Crystal & Space group & Case & Method & Remark & Calculated minimum direct energy gap [eV] & experiment \\
\hline
GeSi$_3$ & C2/m & - & DFT-PBE & - & 0.913 & - \\
HfO$_4$Si & I4$_1$md & on the lattice of GeSiO4 & DFT (LDA) & doubtful & 3.542 & - \\
Ge$_3$Si$_2$ & R3m & -0.8% biaxial strain in the (0001) plane & DFT-PBE & - & 0.532 & - \\
CdS$_2$Zn & R3m & - & HSE06@PBE & - & 2.371 & - \\
AlGaO$_3$ & R-3 & +0.75% biaxial strain in the (0001) plane & DFT-PBE & - & 3.702 & AlGaO3 (alloy, R-3c): band gap = 6.45 eV (film, XPS energy-loss onset) \\
α-H$_2$LiN & I-4 & - & HSE06@PBE & - & 4.994 & - \\
Na2PtH6 & Fm-3m & +3% biaxial strain in the (001) plane, other dimensions held & GW (G₀W₀@PBE) & - & 6.616 & - \\
AlLi$_4$O$_6$Ta & Amm2 & +3% biaxial strain in the (100) plane & PBE0@PBE & - & 6.426 & - \\
SSeZr & P3m1 & - & hybrid DFT (HSE06) & - & 2.007 & - \\
MoS$_4$W & - & free-standing 2D crystal, +2% biaxial strain in its plane & hybrid DFT (HSE06) & - & 2.121 & - \\
SnSiO4 & Cmmm & +6.75% shear strain between [001] and [010] & GW (G₀W₀@PBE) & - & 4.253 & - \\
CdGaInO$_4$ & R3m & +6.75% shear strain between [1-100] and [11-20] & PBEsol+D3(BJ) & - & 0.491 & - \\
AlN$_2$Sc & R-3m & +1% uniaxial strain along [11-20] & optB88-vdW & - & 2.603 & - \\
C$_5$GeSi$_4$ & R3m & - & hybrid DFT (HSE06) & - & 4.263 & - \\
Al$_4$S$_2$SeTe & P3m1 & - & PBE+D3(BJ) & - & 1.040 & - \\
AlO$_6$ScY$_2$ & P-6m2 & -0.5% biaxial strain in the (0001) plane & HSEsol & - & 4.815 & - \\